With r²SCAN, we obtain for orthorhombic Na2O [Pnma, orthorhombic] (uniaxial [100] strain of +3%) a mean atomic volume of 13 Å^3/atom. In experiments on unstrained Na2O (Fm-3m), the volume is 14.25 Å³/atom (diffraction). With GGA-PBEsol, we obtain for cubic MnTiPb2O6 [Fm-3m, cubic] (remark: not the ground state) a calculated density of 8.844 g/cm³, a mean NN distance of 2.071 Å, an a of 7.723 Å and a mean Pb-site bond distance (CN = 12) of 2.731 Å. With GGA-PBE, we obtain for AlSbO4 [P3121] (+3% biaxial strain in the (0001) plane, other dimensions held) a mean NN distance of 1.794 Å, a min. Sb–1NN distance of 1.886 Å and a maximum first-shell bond length around antimony of 1.893 Å. Calculations on RbCdClI2 [P4/mmm] (at 4 GPa) with revPBE yield a calculated VBM–CBM gap of 0.3 eV. With GGA-PBEsol, we obtain for orthorhombic Ni2GeSi [Pmm2, orthorhombic] (uniaxial [001] strain of +0.8%) an a of 3.179 Å, a cell parameter along the b axis of 3.179 Å, a cell parameter along the c axis of 4.792 Å, a calculated density of 7.479 g/cm³, a mean NN distance of 2.360 Å and a min. Ni–1NN distance of 2.327 Å. With r²SCAN, we obtain for MnVP2 [P-3m1] a total magnetic moment per atom of 0.5 Bohr magnetons per atom. Calculations on trigonal Cu3Se2Te [P3m1, trigonal] (-1% (0001) biaxial strain) with GGA-PBEsol yield an a of 3.929 Å, a cell parameter along the c axis of 18.00 Å, a calculated density of 6.569 g/cm³, a mean NN distance of 2.415 Å, a min. Cu–1NN distance of 2.339 Å and a maximum first-shell bond length around copper of 2.649 Å. With WC, we obtain for a free-standing 2D crystal of PtSe2 a calculated minimum direct energy gap of 1.575 eV. With GFN1-xTB (tight binding), we obtain for 2H-WSSe (-2% (0001) biaxial strain) a calculated VBM–CBM gap of 1.5 eV. In experiments on WSSe (P3m1), the optical gap is 1.89 eV (film, 1 layer, 4 K, reflectance contrast and photoluminescence). Calculations on rhombohedral AuNaC2N2 [R-3, rhombohedral] (at p = 5 GPa) with r2SCAN+rVV10 yield an electron band mass of 0.10 mₑ. With HSE06@PBE, we obtain for a sheet of MoTe2 a valence band maximum below the vacuum level of 5.0 eV. With PET-OMat-S (machine-learned potential), we obtain for rhombohedral Cu2AgCo2 [R-3m, rhombohedral] a modulus of rigidity (Hill average) of 50.23 GPa, an E_VRH of 134.8 GPa, an elastic tensor component C11 of 245.0 GPa, an elastic tensor component C12 of 114.9 GPa, an elastic tensor component C13 of 84.81 GPa and an elastic tensor component C33 of 227.5 GPa. Calculations on hexagonal SnFe3Mn3Ge [P-6m2, hexagonal] (at p = 5 GPa) with CHGNet 0.3.0 (machine-learned potential) yield a mean atomic volume of 12 Å^3/atom. With GGA-PBE, we obtain for NaAgPdH4 [P42/mmc] (remark: doubtful) an electron band mass of 0.33 mₑ. With TASK, we obtain for WMoSe4 [P-6m2] (-0.8% biaxial strain in the (0001) plane) an electron band mass of 0.50 mₑ. Calculations on monoclinic W2GaCuO8 [P2, monoclinic] (+1% (010) biaxial strain) with GGA-PBE yield an E_strain of 1.569 meV per atom and a mean biaxial stress (tension positive) of 2.498 GPa.